* orthorhombic MnFe3PtNi3 (#44), (100) surface, 8.9 Å thin film: HISS (remark: doubtful: it includes the strain energy of another functional's geometry) surface energy 1.45 J/m2
* L12 VRh3, (111) surface, 8.7 Å thin film: DFT-PBEsol work function 5.14 eV
* In2Ga2S3Te (Pm), Pb substituting for In (6-fold site), 1 in 8: TASK net spin moment of the cell 1 μB, largest spin moment on one atom 0.260 μB
* monoclinic In5GaAs2Sb4 (#6): DFT (LDA) density of states within about 0.4 eV of the Fermi level 0.492 states/eV per atom
* tetragonal Ca4InSb (#123), (101) surface, 12.9 Å thin film: DFT-HSE06 calculated smallest direct gap 0.279 eV
* tetragonal MoIr2 (#141), (001) surface, 5.8 Å thin film: r2SCAN+SOC (remark: doubtful: it includes the strain energy of another functional's geometry) surface energy 3.61 J/m2
* tetragonal Mn2ZrGe2 (#139), (100) surface, 5.6 Å thin film: r2SCAN+rVV10 (remark: doubtful) density of states within about 0.2 eV of the Fermi level 0.612 states/eV per atom
* SrCoGa5 (P4/mmm), Al substituting for Ga (12-fold site), 1 in 20: r2SCAN+SOC density of states within about 0.4 eV of the Fermi level 0.402 states/eV per atom
* monoclinic CaAu6Zn6 (#12), substitutional Ag on the Zn site (Ag_Zn) (site 2 of 2), 1/12 substitution: SOGGA density of states within about 0.4 eV of the Fermi level 0.298 states/eV per atom
* tetragonal Ba2Cu2CoO2Se2 (#139): DFT-r2SCAN (remark: doubtful) volume 18.5 Å³/atom
* hexagonal MgCN2 (#194), substitutional Sb on the Mg site (Sb_Mg), 1/18 substitution: DFT-PBEsol net spin moment of the cell 1 μB, largest spin moment on one atom 0.275 μB
* monoclinic La8CoCu2 (#12), substitutional Ni on the Cu site (Ni_Cu), 1/6 substitution: DFT-PBEsol density of states within about 0.4 eV of the Fermi level 1.182 states/eV per atom
* orthorhombic NbMoSSe3 (#25), substitutional Te on the S site (Te_S), 1/4 substitution: r2SCAN+SOC density of states within about 0.4 eV of the Fermi level 0.473 states/eV per atom
* monoclinic CdZnGeO4 (#8): DFT-HSE06 calculated widest gap near the Fermi level 2.214 eV, calculated gap between filled and empty levels 2.214 eV
* rhombohedral Zr2PS2 (#166), free-standing 2D crystal, 1 layer thick: rVV10 cleavage energy 0.42 J/m2
* monoclinic Mg2ZnN2 (#12), (100) surface, 13.9 Å thin film: rev-vdW-DF2 (remark: doubtful: it includes the strain energy of another functional's geometry) surface energy 1.22 J/m2
* orthorhombic Zr3GaN (#63), (110) surface, 6.4 Å thin film: r2SCAN+D3(BJ)-ATM work function 3.40 eV
* tetragonal NbPt6Ga (#123), neutral vacant Pt site (Va_Pt) (next to 4 Ga and 8 Pt), simulation box of 32 atoms: DFT (LDA) density of states within about 0.4 eV of the Fermi level 0.480 states/eV per atom
* V2CoRu (P4/mmm): HSEsol (remark: doubtful: the cells may be in different spin or electronic states, so their differences needn't come from the stated change) energy of mixing from VRu and VCo in the Pm-3m structure -47.53 meV/atom
* Ca2HfIr3 (P63/mmc): PET-OMat-S (machine-learned potential) bulk modulus 132 GPa
* Ba2LaNbO6 (C2/m), As substituting for O (5-fold site), 1 in 24: r2SCAN+rVV10 net spin moment of the cell 1 μB, largest spin moment on one atom 0.449 μB
* tetragonal MgLaPd2Ga (#119), neutral Ga on the La site (Ga_La), 25-atom cell, μ_i = μ_i(pure element): DFT-r2SCAN defect formation energy 2.12 eV
* tetragonal ZrTiO4 (#109), neutral vacant Zr site (Va_Zr), simulation box of 36 atoms: DD-r2SCANH calculated widest gap near the Fermi level 2.111 eV, calculated gap between filled and empty levels 0.000 eV, net spin moment of the cell 4 μB, largest spin moment on one atom 1.067 μB; vs measured: undoped ZrTiO4 (alloy, Pbcn): band gap 3.65 eV (diffuse reflectance at room temperature)
* GeSi2 (Fmmm), neutral Ge vacancy (next to 2 Ge and 2 Si), 60-atom cell, Si-rich: DFT-r2SCAN defect formation energy 3.35 eV
* tetragonal ZrAu5Ag2 (#139): vdW-DF-cx density of states within about 0.4 eV of the Fermi level 0.393 states/eV per atom
* trigonal Ga2BP3 (#156): DFT-HSE06 calculated widest gap near the Fermi level 1.617 eV, calculated gap between filled and empty levels 1.617 eV
* orthorhombic B5PAs2Sb2 (#44), (010) surface, 3.5 Å thin film: r2SCAN+SOC (remark: doubtful: it includes the strain energy of another functional's geometry) surface energy 0.98 J/m2
* monoclinic FrTl2In (#11), neutral vacant Tl site (Va_Tl) (site 2 of 2), simulation box of 32 atoms: SG4 density of states within about 0.4 eV of the Fermi level 0.485 states/eV per atom
* α2-Ti3Al, substitutional Ir on the Al site (Ir_Al), 1/6 substitution: MS1 (remark: doubtful: it includes the strain energy of another functional's geometry) substitution energy -0.02 eV
* NbW2 (Cmmm), (100) surface, 9.5 Å film: r2SCAN+SOC work function 4.18 eV
* orthorhombic La2Rh3PtP4 (#21), substitutional Ru on the Rh site (Ru_Rh) (4-fold site), 1/9 substitution: DFT-HSE06 (remark: doubtful: it includes the strain energy of another functional's geometry) substitution energy 0.13 eV
* tetragonal Ta5Mn4Fe (#123): HISS spin polarisation near the Fermi level 39.38 %, largest spin moment on one atom 2.059 μB